Simulation summary

[MACE-MPA-0+D3(BJ) (machine-learned potential)] TaNbAs2 (space group Imm2), +2.4% biaxial strain in the (100) plane: strain energy Es = 19.07 meV per atom, direction-averaged in-plane stress σip (positive for tension) = 7.222 GPa
[DFT-PBE] B1 ScN (remark: without LO-TO splitting): maximum zone-center phonon frequency (no LO-TO splitting) = 283 cm^-1 [measured: ScN (Fm-3m): highest zone-centre phonon = 340.7 cm⁻¹ (film, spectroscopic ellipsometry)]
[MACE-MPA-0 (machine-learned potential)] Cd₂Mn₂PAs (space group P4mm): lowest ω_opt(Γ) (< 0 if imaginary) = 66.16 cm^-1
[LDA (VWN)] ordered Hf₀.₅Zr₀.₅N (space group P4/mmm), in the HfZrC₂ lattice: N(E) within ~0.2 eV of EF = 0.345 states/eV per atom, ⟨vF⟩ = 9.186 10⁵ m/s
[optB88-vdW] Fe₂Co₃PtNi₆ (space group Pm), +2% (010) biaxial strain: N(E) within ~0.4 eV of EF = 1.075 states/eV per atom, spin polarisation in the vicinity of the Fermi level = -52.41 %, largest atomic spin magnetic moment = 2.798 μ_B
[DFT (LDA)] ordered In₀.₅Ga₀.₅S, sheet (remark: doubtful): hole conductivity effective mass (directional harmonic mean) = 2.246 m_e
[PBE+D3(BJ)] CdSiN₂ (space group P6̄m2): average volume per atom = 14.5 Å³ per atom
[DFT-PBEsol] PbCdS₂ (space group R3̄m), in the PbCdSe₂ lattice: calculated minimum direct energy gap = 0.964 eV
[DFT-HSE06] CoZnCr₄O₈ (space group F4̄3m): magnetic moment = 1.07 μ_B/atom
[DFT-PBE] MoRu9 (space group P-6m2), -0.5% biaxial strain in the (0001) plane: calculated band gap = 0.00 eV
[DFT-PBEsol] La₂Ag₄CdGa (space group R3̄m) (remark: doubtful: it includes the strain energy of another functional's geometry): heat of formation = -0.26 eV/atom
[DFT-r2SCAN] HfZrSn₂Te₈, sheet: N(E) within ~0.2 eV of EF = 0.264 states/eV per atom
[WC] GaAl₂Sb₃ (space group P3m1) (remark: doubtful: the gap is so narrow that the bands may be inverted): hole conductivity effective mass (directional harmonic mean) = 0.073 m_e
[PW91] FeNi (space group Pm3̄m): N(E) within ~0.2 eV of EF = 1.529 states/eV per atom, ⟨vF⟩ = 2.732 10⁵ m/s, spin polarisation in the vicinity of the Fermi level = -77.66 %, largest atomic spin magnetic moment = 2.745 μ_B [measured: Fe0.5Ni0.5 (alloy, Fm-3m): ordered moment = 2.6 μB (for Fe, neutron diffraction and magnetometry)]
[DFT (LDA)] Nb₄CN₃ (space group Amm2), Amm2 site ordering: average volume per atom = 10.6 Å³ per atom
[DFT-PBEsol] Sr3Hf2SnO9 (space group P-3m1): average volume per atom = 13.6 Å³ per atom
[DFT-PBEsol] orthorhombic perovskite BaTiO₃, +3% (001) biaxial strain (remark: without LO-TO splitting): maximum zone-center phonon frequency (no LO-TO splitting) = 497 cm^-1 [measured: unstrained BaTiO3 (Amm2): highest zone-centre phonon = 532 cm⁻¹ (Raman scattering)]
[DFT-PBE] YSc₂In₃N₆ (space group Cm): calculated band gap = 1.43 eV
[DFT-PBE] TiTa₄VC₄ (space group C2/m), +1% (001) biaxial strain: calculated band gap = 0.00 eV
[DFT-PBEsol] CaCu5-type LaNi5 (space group P6/mmm), at 8 GPa (remark: doubtful): magnetic moment = 0.19 μ_B/atom
[DFT-r2SCAN] L10 PtPd: N(E) within ~0.2 eV of EF = 1.749 states/eV per atom, ⟨vF⟩ = 3.404 10⁵ m/s
[PW91] AlVO₄ (space group I4̄m2), biaxially strained by +1% in the (100) plane, cell otherwise fixed (remark: doubtful): conduction-band effective mass = 0.43 m_e
[DFT-PBE] GaAlNAs (space group Pm): N(E) within ~0.4 eV of EF = 0.130 states/eV per atom, ΔE relative to the Pmm2 configuration = 4.621 meV per atom
[DFT-PBE] MnFeCo₃Pd₃ (space group P4mm): average volume per atom = 13.3 Å³ per atom
[MACE-MPA-0 (machine-learned potential)] brookite TiO₂ (space group Pbca), biaxially strained by +2.4% in the (001) plane, cell otherwise fixed: strain energy Es = 16.42 meV per atom, direction-averaged in-plane stress σip (positive for tension) = 9.336 GPa
[HSE06+D3(BJ)] wurtzite BN, +0.5% (101̄0) biaxial strain: calculated band gap = 6.51 eV [measured: unstrained BN (hexagonal, P63/mmc): band gap = 5.97 eV (single crystal)]
[DFT-r2SCAN] ordered Mo₀.₇₅W₀.₂₅Si₂ (space group Immm), +0.5% (010) biaxial strain: largest Si–ligand distance in the first coordination shell = 2.642 Å, out-of-plane strain normal to (010) = -0.169 %
[DFT-PBEsol] WTiNb₂O₈ (space group Pm): lattice parameter a = 4.836 Å, unit cell dimension b = 2.866 Å, unit-cell parameter c = 9.691 Å, crystallographic density Dx = 6.745 g/cc, average nearest-neighbor distance = 1.980 Å, conventional unit cell angle β = 90.93 degrees
[PBE+U] CdMnCl4, sheet, +1% uniaxial strain in its plane, at right angles to a shortest lattice vector: magnetic moment = 0.83 μ_B/atom
[DFT (LDA)] Ga₃P₂As (space group I4̄m2): calculated minimum direct energy gap = 1.237 eV
[DFT (LDA)] MgSn2O4 (space group C2/m): closest interatomic contact involving tin = 1.981 Å
[LDA (VWN)] VSn₂S₆ (space group P3̄m1): N(E) within ~0.2 eV of EF = 0.325 states/eV per atom, spin polarisation in the vicinity of the Fermi level = 82.95 %, largest atomic spin magnetic moment = 1.066 μ_B